Simulation summary

formula  space group  case  functional  remark  result  measured
vacancy-ordered double perovskite K2TiCl6  Fm-3m  +1.6% uniaxial strain along [110]  PET-OMAD-S (machine-learned potential)  -  total energy per atom referenced to zero strain 0.395 meV per atom; uniaxial tensile stress (negative in compression) 0.291 GPa  -
InAl3PAs3  Pm  -  GFN1-xTB (tight binding)  -  V/N 22.6 Å3/atom  -
GeSi₅  No. 156  -  PBEsol  -  theoretical band gap 0.43 eV  -
InGaPAs  P3m1  -  PBE  doubtful: the gap is so narrow that the bands may be crossed or inverted  theoretical band gap 0.11 eV  -
tin nitride (Sn₃N₄)  No. 159  -  PBE+D3  doubtful  hole effective mass (harmonic mean over directions) 1.501 m₀  -
Ti₂HfPb₃O₉  No. 25  -  PBEsol  -  V/N 13.1 Å3/atom  -
BiSnMn  No. 69  -  PBE  -  N(E) within ~0.2 eV of E_F 0.618 states/eV per atom; spin polarization around the Fermi energy -20.19 %; maximum local spin moment 3.209 μB  -
wurtzite cadmium sulfide  -  -  r²SCAN  -  V/N 25.4 Å3/atom  volume = 25.12 Å³/atom (diffraction)
iron platinum (FePt)  No. 166  -  PBEsol  -  V/N 13.5 Å3/atom  FePt (P4/mmm): volume = 13.70 Å³/atom (diffraction)
NbW₄  No. 139  -  PET-OMat-S (machine-learned potential)  -  K_0 267 GPa  -
SrCaTa2O6  P4/mmm  at 8 GPa  HSE06  -  theoretical band gap 0.00 eV  -
arsenic trioxide (As₂O₃)  -  ultrathin sheet  r²SCAN  -  theoretical band gap 4.77 eV  -
Al₄PtTi₃  No. 6  -  PBE  -  V/N 15.9 Å3/atom  -
PtHfSe₄  No. 164  -  PBE+D3(BJ)  -  ΔE_f -0.85 eV atom⁻¹  -
SiWO₅  No. 107  external pressure of 3 GPa  HSEsol  -  theoretical band gap 3.04 eV  -
Tm2Ho2HfNi15  P4/mmm  -  PBE  -  cell length a 3.789 Å; cell parameter along the c axis 19.02 Å  -